Within LDA, Ni12PtFeMn2 (space group Pmmm) is found to have a total magnetic moment per atom of 0.99 Bohr magnetons per atom. Within r²SCAN, barium manganese fluoride (space group Cmc21) (spins alternating (001) planes) is found to have a total magnetic moment per atom of 0.00 Bohr magnetons per atom. TiNaNBr (space group R3m) (+3% biaxial strain in the (0001) plane, other dimensions held) was studied in AM05, where its total magnetic moment per atom equals 0.25 Bohr magnetons per atom. NiCoGe (space group P3m1) was studied in WC, where its total magnetic moment per atom equals 0.14 Bohr magnetons per atom. Al8Ni3RbO17 (space group R3m) was studied in PBE+U, where its total magnetic moment per atom equals 0.10 Bohr magnetons per atom. Within r²SCAN, K4CuMnF8 (space group P4/mmm) is found to have a total magnetic moment per atom of 0.42 Bohr magnetons per atom. Within rev-vdW-DF2, AuMnP (space group P-62m) is found to have a total magnetic moment per atom of 1.29 Bohr magnetons per atom. Within rev-vdW-DF2, H12CuSnN2O6 (space group P-1) is found to have a total magnetic moment per atom of 0.05 Bohr magnetons per atom. Within revPBE, VScAs2 (space group R-3m) is found to have a total magnetic moment per atom of 0.42 Bohr magnetons per atom. Within SCAN, IrCo2Al (space group P4/mmm) (remark: doubtful) is found to have a total magnetic moment per atom of 0.74 Bohr magnetons per atom. Within GGA-PBE, NiFeV2S2 (space group Pm) is found to have a total magnetic moment per atom of 0.15 Bohr magnetons per atom. Within GGA-PBE, sodium ferrite (space group C2/m) (+1% biaxial strain in the (100) plane) is found to have a total magnetic moment per atom of 0.00 Bohr magnetons per atom. Experimentally, unstrained NaFeO2 (R-3m) has a saturation moment per atom of 1.25 μB (in a saturating field, pulsed-field magnetization to 25 T).